First-principles data

compound; symmetry; system; lab value; functional; remark; result
chalcopyrite CuInSe₂; #122; -; a = 5.79, c = 11.62 Å (chalcopyrite); LDA; -; "lattice constant a 5.701 Å; lattice constant c 11.466 Å"
cubic perovskite KMnF₃; -; -; volume = 14.66 Å³/atom (190 K, diffraction); B3LYP; -; volume 15.2 Å³/atom
Tl₂CdSnSe₄; #121; -; -; BEEF-vdW; -; formation energy -0.49 eV/atom
NiTa₂O₆; #136; -; -; r2SCAN; -; computed band gap 2.78 eV
filled skutterudite CeRu₄Sb₁₂; -; -; -; B3LYP; in its own antiferromagnetic order; net magnetic moment 0.00 μB/atom
D03 Fe3Ga; Fm-3m; -; -; HSE06; -; net magnetic moment 2.23 μB/atom
rock-salt CaO; Fm-3m; on the r2SCAN structure; smallest direct gap = 6.88 eV (NaCl structure, 2 K, at X); LC-ωPBE; -; computed least direct gap 11.34 eV
Na₂SrGeS₄; #161; -; optical gap = 3.8 eV (at an unstated temperature, from the absorption edge); r²SCAN0; -; computed band gap 4.91 eV
CaFe4Sb12; Im-3; -; -; vdW-DF2; -; spin moment of Fe 1.09 μB
trigonal Te; -; -; a = 4.45, c = 5.91 Å (hexagonal (trigonal symmetry)); PBE0; -; "lattice constant a 4.736 Å; lattice constant c 5.769 Å"
perovskite KZnF₃; -; -; volume = 13.29 Å³/atom (diffraction); r2SCAN; -; volume 13.2 Å³/atom
monoclinic CuF₂; #14; -; -; SCAN; -; computed least direct gap 1.96 eV
double perovskite Cs₂TlAgBr₆; -; -; -; r²SCAN, corrected for spin-orbit coupling; -; formation energy -1.21 eV/atom
layered LiCoO₂; #166; -; -; RPBE; -; "elastic constant C33 208 GPa; elastic constant C44 46.3 GPa; elastic constant C66 117 GPa"
perovskite NaMnF₃; -; -; -; HSE06; -; spin moment of Mn 4.26 μB
bcc V; -; -; a = 3.039 Å (bcc); AM05; -; lattice constant a 2.957 Å
ZnAl₂O₄ spinel; -; -; shear modulus = 95.1 GPa (gahnite, Voigt-Reuss-Hill average, Brillouin scattering), Young's modulus = 242 GPa (spinel, ceramic, fully dense), C11 = 295 GPa (spinel, single crystal, 298 K, Brillouin scattering), C12 = 163 GPa (spinel, single crystal, 298 K, Brillouin scattering); optB88-vdW; -; "isotropic shear modulus 104 GPa; isotropic Young's modulus 265 GPa; isotropic Poisson's ratio 0.275; elastic constant C11 285 GPa; elastic constant C12 152 GPa; elastic constant C13 152 GPa"
C15 HfCo₂; #227; on the r2SCAN structure; -; RPA; -; cohesive energy 5.19 eV per atom
cubic CsPbCl₃; #221; -; shear modulus = 5.67 GPa (cubic perovskite, 323 K, Hill average of single-crystal constants, pulse ultrasonic elastic constants), Poisson's ratio = 0.373 (cubic perovskite, 323 K, Hill average of single-crystal constants, pulse ultrasonic elastic constants); BEEF-vdW; -; "isotropic shear modulus 10.0 GPa; isotropic Young's modulus 26.0 GPa; isotropic Poisson's ratio 0.300; elastic constant C11 47.7 GPa; elastic constant C12 8.6 GPa; elastic constant C13 8.6 GPa"
InF₃; #167; -; a = 5.419, c = 14.43 Å (VF3 type); HSE06; -; "lattice constant a 5.623 Å; lattice constant c 14.378 Å"
HoB₂; #191; -; volume = 11.85 Å³/atom (diffraction); r2SCAN; -; volume 11.9 Å³/atom
GdScS₃; #62; -; -; BLYP; in its own antiferromagnetic order; net magnetic moment 0.00 μB/atom
Na2Mg(CO3)2; R-3; -; -; r²SCAN+D4; -; "elastic constant C33 111 GPa; elastic constant C44 26.8 GPa; elastic constant C66 70.0 GPa"
CsCl-type TmCd; #221; -; -; r²SCAN+rVV10; -; "isotropic shear modulus 34.0 GPa; isotropic Young's modulus 87.6 GPa; isotropic Poisson's ratio 0.290; elastic constant C11 92.1 GPa; elastic constant C12 58.4 GPa; elastic constant C13 58.4 GPa"